DFT results

## Nowotny–Juza lithium zinc nitride
HSEsol results
calculated minimum vertical gap between the valence and conduction bands: 2.01 eV
measured: band gap = 1.98 eV (photoacoustic spectroscopy)

## chalcopyrite copper indium diselenide
AM05 results
longitudinal acoustic velocity (vL): 3.98 km s⁻¹
transverse sound velocity vt: 2.02 km s⁻¹
Debye characteristic temperature: 230 K
measured: longitudinal speed of sound = 3.77 km/s (diamond-like, literature experiment), transverse speed of sound = 2.1 km/s (diamond-like, literature experiment), Debye temperature = 222 K (chalcopyrite, calorimetric, 0 K value, low-temperature specific heat)